Within r2SCAN-L, CoCu₅Pd₃ [Imm2] is found to have a total magnetic moment per atom of 0.22 μB/atom.
Ni3Cu2 [R-3m] was studied in DFT-PBEsol, where its total magnetic moment per atom equals 0.30 μB/atom.
AuHoPb [F4̄3m] was studied in HSE12s, where its total magnetic moment per atom equals 1.11 μB/atom.
Within revTPSS, H₆MnNaRb₂ [P3̄m1] is found to have a total magnetic moment per atom of 0.20 μB/atom.
The (001) facet of FeNi₆Pt₂ [C2/m] (slab thickness = 14.4 Å) was studied in DFT-PBEsol, where its total magnetic moment per atom equals 0.83 μB/atom.
The (100) facet of Cu₂GdGe₂ [I4/mmm] (slab thickness = 4.0 Å) was studied in HSE03, where its total magnetic moment per atom equals 1.43 μB/atom.
The (100) surface of Fe2Co3Ni2 [C2/m] (3.8 Å film) was studied in DFT-HSE06, where its total magnetic moment per atom equals 2.02 μB/atom.
CeSi [Pnma] was studied in MS0, where its total magnetic moment per atom equals 0.63 μB/atom. Experimentally, it has a saturation moment per atom of 0.875 μB (orthorhombic FeB-type, single crystal).
Within DFT-PBEsol, FeLa₂O₄ [I4/mmm] is found to have a total magnetic moment per atom of 0.39 μB/atom.
Within N12, the (101̄1) facet of Co₃Ni₂ [R3̄m] (slab thickness = 8.5 Å) is found to have a total magnetic moment per atom of 1.22 μB/atom.
A film with its surfaces parallel to the (101̄0) planes of CrGeTa (thickness t ≈ 12 Å (ordered-cell indices), Zr substitution at the outermost Ta sites) was studied in HISS, where its total magnetic moment per atom equals 0.64 μB/atom.
Within DFT-HSE06, the (100) surface of Sc4Ru3Fe [I4/mmm] (4.5 Å film) is found to have a total magnetic moment per atom of 0.36 μB/atom.